Simulation summary

[DFT-PBE] Y2Ga5BN8 (P3m1), pressurized to 9 GPa: average volume per atom = 12 Å^3/atom
[DFT (LDA)] Al2O3 (R3m), +1.5% biaxial strain in the (0001) plane: average volume per atom = 9 Å^3/atom; vs experiment: unstrained Al2O3 (R-3c): volume = 8.47 Å³/atom (diffraction)